Computed values

r2SCAN gives hexagonal MoZnN₂ [No. 194] (ε_biax = +1.5% in the (101̄0) plane, all other strains zero) an elastic strain energy of 8.456 meV atom⁻¹ and an average in-plane stress (tensile positive) of 8.873 GPa.
HSE06 gives HfNbO4 [I41md] a formation energy from the elements of -3.0 eV/atom.
PET-OMAD-S (machine-learned potential) gives CdIn2SiO6 [R3] (+0.75% biaxial strain in the (0001) plane) a cell volume per atom of 12 Å³ per atom.
MACE-MPA-0 (machine-learned potential) predicts that trigonal MgSrS₂O₈ [No. 164] has a compression modulus of 52 GPa.
PBEsol predicts that monoclinic Y₁₀PN [No. 10] (+2% biaxial strain parallel to (001)) has a lowest ω_opt(Γ) (< 0 if imaginary) of 34.80 cm^-1.
r²SCAN+SOC predicts that tetragonal SnZnMg₄ [No. 123] has a cell volume per atom of 24 Å³ per atom.
r²SCAN-L predicts that hexagonal V₂Ta₃CN₄ [No. 187] has an electronic DOS in a window of about ±0.2 eV centered on the Fermi energy of 0.401 states/eV per atom.
PBEsol gives monoclinic Rh₂IrTe₃S₆ [No. 12] a transverse wave speed cT in a polycrystalline solid of 1.366 km/s and a θD from the mean sound velocity of 168.2 K.
In the lab, unstrained InS (Pnnm) shows a smallest direct gap of 2.44 eV (single crystal, 300 K, optical measurements). r²SCAN+D3(BJ) predicts that InS [R3m] (on the lattice of InSe) has a calculated direct band gap of 0.883 eV.
HSE06 predicts that tetragonal Ga₂ZnAuLa [No. 119] (in the unit cell of LaCuZnGa₂) (remark: without LO-TO splitting) has a highest Γ-point phonon frequency of 255 cm^-1.
PET-OMat-S (machine-learned potential) gives tetragonal InTa₈ [No. 139] (in the unit cell of Ta₈Al) (remark: without LO-TO splitting) a highest Γ-point phonon frequency of 178 cm^-1.
LDA predicts that orthorhombic Ge₃SeTe₂ [No. 71] has a calculated band gap of 0.2 eV.
WC gives tetragonal PtPdNb [No. 107] a cell volume per atom of 16 Å³ per atom.
LDA gives Cu2ZnSnSe3Te [Cm] (-2.4% biaxial strain in the (001) plane) an electronic DOS in a window of about ±0.2 eV centered on the Fermi energy of 0.100 states/eV per atom.
In the lab, unstrained BeO (wurtzite, P63mc) shows a band gap of 10.6 eV. r²SCAN0 gives β-BeO (+1.5% biaxial strain parallel to (110)) a calculated direct band gap of 10.15 eV.
r²SCAN+D3(BJ) predicts that Sr2CuInO3Se [P4/nmm] (remark: doubtful: it includes the strain energy of another functional's geometry) has a formation energy from the elements of -2.1 eV/atom.
HSEsol+SOC predicts that MgCdPb2As4 [I-4] has a calculated band gap of 0.0 eV.
PBEsol predicts that trigonal Os₂SrO₆ [No. 162] (ε_biax = +1.5% in the (0001) plane, all other strains zero) has a calculated band gap of 0.0 eV.
r²SCANh predicts that rhombohedral ordered In₀.₄Al₀.₆As₀.₄Sb₀.₆ [No. 160] (-4.5% biaxial strain parallel to (0001)) has a calculated direct band gap of 1.103 eV.
rMS-RPBEl predicts that L10 CuPd has a ΔE relative to the CsCl-type structure of 1.13 meV atom⁻¹.
PET-OMat-S+D3(BJ) (machine-learned potential) gives trigonal SnAlSrH [No. 156] (remark: without LO-TO splitting) a highest Γ-point phonon frequency of 1309 cm^-1.
HSE06 predicts that monoclinic Al₂WTa [No. 6] has a formation energy from the elements of -0.2 eV/atom.
PBEsol gives orthorhombic PdSrH₄ [No. 71] a cell volume per atom of 12 Å³ per atom.
r2SCAN gives delafossite AlAgO₂ [No. 166] (-1% biaxial strain parallel to (0001)) a calculated direct band gap of 3.343 eV.